Simulation summary

Task: estimate the DFT-LDA result for Co₂CuFe (P4/mmm).
Answer: computed bandgap energy 0.00 eV

Q: What does DFT-LDA give for ordered Ge₀.₅Si₀.₅C (P6₃mc)?
A: The computed bandgap energy is 2.26 eV.

Task: estimate the HSE06@PBE result for ordered SnS₁.₇₅Se₀.₂₅ (P3m1) (+2.4% biaxial (0001) strain at constant perpendicular cell length).
Answer: computed bandgap energy 1.60 eV

Task: estimate the PBE+D3(BJ) result for C₃Si (Pmm2) (under an applied pressure of 2 GPa).
Answer: computed bandgap energy 0.00 eV

In the lab, CoB (Pnma) shows a band gap of 0 eV (a metal, no gap).
Q: What does r2SCAN+rVV10 give for CoB (Cmcm)?
A: The computed bandgap energy is 0.00 eV.

Task: estimate the HSE06@PBE result for AuInI4 (C2/m) (at 1 GPa) (remark: doubtful: the step to a band edge, which was taken from another method's bands, may not hold here).
Answer: computed bandgap energy 0.75 eV

Task: estimate the PBE0@PBE result for MgZn4CdSe6 (C2).
Answer: computed bandgap energy 3.03 eV

In experiments on unstrained BN (phase not stated), the band gap is 6.4 eV (300 K, indirect).
Q: What does DFT (PBEsol) give for w-boron nitride (P6₃mc) (+3% [112̄0] uniaxial strain, lateral dimensions fixed)?
A: The computed bandgap energy is 4.98 eV.

Task: estimate the r2SCAN meta-GGA result for Cl₃HRb₄ (P4/mmm) (under biaxial strain of -1.5% in the (100) plane).
Answer: computed bandgap energy 3.83 eV

Task: estimate the DFT (PBEsol) result for C₂TaTi (R3̄m) (under biaxial strain of +1.5% in the (0001) plane).
Answer: computed bandgap energy 0.00 eV

Q: What does PBE+D3(BJ) give for ordered Sn₀.₇₅Si₀.₂₅ (P3m1) (under biaxial strain of -1% in the (0001) plane)?
A: The computed bandgap energy is 0.00 eV.

Q: What does HSE06 hybrid DFT give for ScBN2 (P-6m2) (remark: doubtful: the k-points may have missed a band edge, or a crossing of bands)?
A: The computed bandgap energy is 0.20 eV.

When HgCl (I4/mmm) is measured, the band gap is 3.5 eV.
Q: What does HSE06@PBE give for calomel (mercurous chloride)?
A: The computed bandgap energy is 3.26 eV.

Q: What does DFT (PBEsol) give for ordered Zn₀.₅Cd₀.₅O (P4/mmm) (under biaxial strain of +2.4% in the (100) plane)?
A: The computed bandgap energy is 0.00 eV.

Task: estimate the DFT (PBE) result for Ni5Zn2Al3 (P4/mmm).
Answer: computed bandgap energy 0.00 eV

In the lab, unstrained OsP2 (C18, Pnnm) shows a band gap of 1.2 eV.
Task: estimate the GW (G₀W₀@PBE) result for marcasite-type osmium diphosphide (under uniaxial strain of +1% in the [100] direction).
Answer: computed bandgap energy 0.98 eV

Q: What does r2SCAN0 give for ordered Mg₀.₅Cd₀.₅Se (P3m1) (constrained to the MgCdS₂ lattice)?
A: The computed bandgap energy is 3.83 eV.

Task: estimate the HSE06@PBE result for a two-dimensional (2D) nanosheet of ordered Sb₂S₁.₅Se₀.₅Te (uniaxial strain ε_yy = -2.4%, y in-plane and ⊥ shortest lattice vector).
Answer: computed bandgap energy 1.19 eV

Q: What does HSE06@PBE give for ordered W₀.₅Mo₀.₅S₁.₅Se₀.₅ (Cm) (under biaxial strain of +1.5% in the (100) plane)?
A: The computed bandgap energy is 1.14 eV.

Task: estimate the HSE06@PBE result for chalcopyrite BeGeP₂ (under uniaxial strain of +3% in the [001] direction).
Answer: computed bandgap energy 1.45 eV

Q: What does DFT (PBEsol) give for MoNi₄Ti (F4̄3m)?
A: The computed bandgap energy is 0.00 eV.

As measured, unstrained RuGe0.5Si0.5 (alloy, P213) has a band gap of 0.2 eV (electrical transport).
Task: estimate the r2SCAN meta-GGA result for ordered RuGe₀.₅Si₀.₅ (Pmn2₁) (constrained to the Ni₂GeSi lattice).
Answer: computed bandgap energy 0.00 eV

Task: estimate the HSE06@PBE result for NaNbS₂ (P6₃/mmc) (under biaxial strain of -3.6% in the (101̄0) plane).
Answer: computed bandgap energy 1.08 eV

Q: What does HSE06@PBE give for BeMgO₂ (P3m1)?
A: The computed bandgap energy is 6.29 eV.

Q: What does HSE06 hybrid DFT give for Al₃BN₆Y₂ (P3m1)?
A: The computed bandgap energy is 2.90 eV.

Task: estimate the PBEsol0 result for YScAl2N4 (P2/m).
Answer: computed bandgap energy 2.32 eV

Task: estimate the rSCAN result for SiV (Cmmm) (constrained to the TiSi lattice).
Answer: computed bandgap energy 0.00 eV

Task: estimate the DFT (PBE) result for C₂GeSn₂ (Imm2).
Answer: computed bandgap energy 0.00 eV

Q: What does DFT (PBEsol) give for In4P3As (P3m1)?
A: The computed bandgap energy is 0.27 eV.

Measurements on BP (F-43m) find a band gap of 2.0 eV (zinc blende).
Q: What does DFT (PBE) give for zinc-blende boron phosphide (F4̄3m)?
A: The computed bandgap energy is 1.25 eV.

Q: What does SCAN give for calcite-type scandium borate (+3.6% [0001]/[11̄00] shear strain)?
A: The computed bandgap energy is 4.80 eV.

In experiments on MgO3Zn2 (alloy, P63mc), the band gap is 3.99 eV (film, optical transmission).
Task: estimate the PBE0@PBE result for MgO₃Zn₂ (Cmc2₁) (ordered, space group Cmc21, 33% unlike pairs).
Answer: computed bandgap energy 3.81 eV